Q: What does PBE+D3(BJ) give for Ba2HfZrO6 (space group P4/mmm)?
A: The VRH shear modulus G is 99.16 GPa, the polycrystalline Young's modulus (Hill) is 246.1 GPa, the elastic modulus C11 is 285.9 GPa, the elastic modulus C12 is 109.6 GPa, the elastic modulus C13 is 79.40 GPa and the elastic modulus C33 is 316.5 GPa.

Q: What does GGA-PBEsol give for a neutral O vacancy (5-fold site) in K3TaO8 (space group I-42m) (24-atom cell, from the pure elements)?
A: The ΔEf is 0.1 eV.

Q: What does vdW-DF give for Ni substituting for Cr in CrF3 (space group R-3c) (1 in 8)?
A: The total spin magnetic moment of the cell is 22 Bohr magnetons and the largest on-site spin moment is 2.740 Bohr magnetons.

Task: estimate the LDA result for FeOCl (space group P2/c).
Answer: computed maximum bandgap in the neighbourhood of the Fermi energy 0.263 eV and computed occupied-unoccupied gap 0.263 eV
As measured, FeOCl (Pmmn) has a band gap of 1.9 eV.

Task: estimate the GGA-PBE result for vanadium substituting for titanium (site 3 of 4) in Ti4NbAl2C3 (space group R3m) (V doping level: 25%).
Answer: density of states within about 0.4 eV of the Fermi energy 0.403 states/eV per atom

Q: What does PBE+D3(BJ) give for a neutral arsenic-site vacancy (VAs) in Ga3PAsSb (space group Imm2) (30-atom simulation cell)?
A: The computed occupied-unoccupied gap is 0.000 eV.

Task: estimate the LDA result for Cs substituting for Ba in BaGe (space group Cmcm) (1 in 16).
Answer: density of states within about 0.4 eV of the Fermi energy 0.433 states/eV per atom

Q: What does MACE-MPA-0 (machine-learned potential) give for the (110) face of B2 NiMn (space group Pm-3m) (d_slab = 6.2 Å)?
A: The surface formation energy is 1.7 J m-2.

Q: What does PBE+U give for ordered Mg0.6Zn0.4O (space group C2/m)?
A: The electron effective mass is 0.29 m_e.

Task: estimate the GGA-PBE result for the (11-20) face of ordered GaP0.5As0.5 (space group P3m1) (d_slab = 4.0 Å).
Answer: electron affinity 3.7 eV

Q: What does GGA-PBEsol give for NiCdAl4 (space group C2/m)?
A: The density of states within about 0.4 eV of the Fermi energy is 0.324 states/eV per atom.

Task: estimate the r2SCAN+D3(BJ)-ATM result for Si3CGe2 (space group Cm).
Answer: density of states within about 0.4 eV of the Fermi energy 0.069 states/eV per atom

Q: What does r²SCAN give for a 2D slab of ordered In0.5Ga0.5Se (space group P3m1) (2 monolayers)?
A: The ionization potential (IP) is 6.0 eV.

Q: What does HSE06@PBE give for a 2D slab of InSe (indium monoselenide) (space group R3m) (2 monolayers)?
A: The electron affinity is 4.3 eV.
Experiment gives InSe (layered, R3m) an electron affinity of 4.45 eV (few layers).

Task: estimate the r²SCAN result for 1T-titanium ditelluride (space group P-3m1) (remark: doubtful: it includes the strain energy of another functional's geometry).
Answer: enthalpy of formation -0.8 eV/atom
Experimentally, it has a formation enthalpy of -50.9 kcal/mol, or -0.736 eV/atom.

Task: estimate the GGA-PBE result for copper substituting for nickel (CuNi) in IrNiAs (space group P4/nmm) (Cu doping level: 12.5%) (remark: doubtful: the average over energy may be far from the value at the Fermi level itself, and can even change the other way).
Answer: density of states within about 0.4 eV of the Fermi energy 0.356 states/eV per atom

Task: estimate the MACE-MPA-0 (machine-learned potential) result for ordered Si1.5Ge0.5C (space group I-4m2) (remark: without LO-TO splitting).
Answer: ω_max(Γ) 685 cm-1

Q: What does GGA-PBE give for a neutral P-on-Ga antisite in CuAu-ordered InGaP2 (space group P-4m2) (32-atom cell)?
A: The average outward breathing displacement of the defect's nearest neighbours is 0.020 Å and the displacement d_max of the most displaced host atom is 0.042 Å.

Task: estimate the GGA-PBE result for the (100) surface of CdMnTe2 (space group Pmn21) (9.2 Å film) (remark: not the ground state).
Answer: average nearest-neighbour interatomic distance 2.720 Å, slab thickness between the outermost nuclei 7.413 Å and shortest interatomic distance 2.667 Å

Q: What does GGA-PBE give for a sheet of NbWS4 (space group Cm) (1 layer)?
A: The density of states within about 0.2 eV of the Fermi energy is 0.479 states/eV per atom.

Task: estimate the PET-OMAD-S (machine-learned potential) result for diamond cubic Si (space group Fd-3m).
Answer: cell volume per atom 20 Å3/atom
Experimentally, it has a volume of 20.02 Å³/atom (298 K, diffraction).

Q: What does GGA-PBEsol give for YScAl2N4 (space group Pmm2)?
A: The directionally averaged hole effective mass (harmonic mean) is 0.418 m_e and the highest Γ-point phonon frequency of the simulation cell is 696.1 cm-1.

Task: estimate the GGA-PBEsol result for NiAg (space group P-6m2).
Answer: enthalpy of formation 0.3 eV/atom

Task: estimate the GGA-PBE result for the (11-20) face of ordered Si0.5Sn0.5 (space group R-3m) (film thickness: 8.5 Å, termination: H).
Answer: film thickness t between the outermost non-hydrogen atom centers 6.855 Å and closest contact distance among atoms other than hydrogen 2.397 Å

Q: What does SevenNet-l3i5 (machine-learned potential) give for the (100) face of PdNiGe2 (space group Pmn2_1) (d_slab = 3.5 Å)?
A: The surface formation energy is 0.7 J m-2.

Task: estimate the SevenNet-l3i5 (machine-learned potential) result for the (10-10) face of hcp elemental silver (space group P6_3/mmc) (d_slab = 9.9 Å).
Answer: surface formation energy 0.7 J m-2
Experiment gives Ag (Fm-3m) a mean surface energy of 1.14 J/m² (crystal-vapour).

Q: What does RPBE give for CoNiCu (space group P3m1)?
A: The computed bandgap is 0.0 eV.

Task: estimate the r²SCAN result for indium substituting for zinc (InZn) (site 2 of 2) in 4H-zinc(II) sulfide (space group P6_3mc) (In doping level: 25%) (remark: doubtful: the moment doesn't fit the electron count, so bands are partly filled on this k-mesh).
Answer: total spin magnetic moment of the cell 0.840 Bohr magnetons and largest on-site spin moment 0.153 Bohr magnetons

Q: What does r²SCAN give for B1 scandium monosulfide?
A: The density of states within about 0.4 eV of the Fermi energy is 0.503 states/eV per atom.

Task: estimate the PBE+D3(BJ) result for Hf3TaS3Se5 (space group Pm).
Answer: cell volume per atom 22 Å3/atom

Task: estimate the LDA result for the (001) face of ordered Mg0.5Zn0.5O (space group I4_1/amd) (d_slab = 6.5 Å).
Answer: computed bandgap 1.1 eV
Experiment gives Mg0.5Zn0.5O (alloy, P63mc) a band gap of 4.5 eV (film).

Task: estimate the LDA result for Pd substituting for Ag in L12 AgAu3 (space group Pm-3m) (1 in 8) (remark: doubtful: it includes the strain energy of another functional's geometry).
Answer: substitution energy E_sub 0.0 eV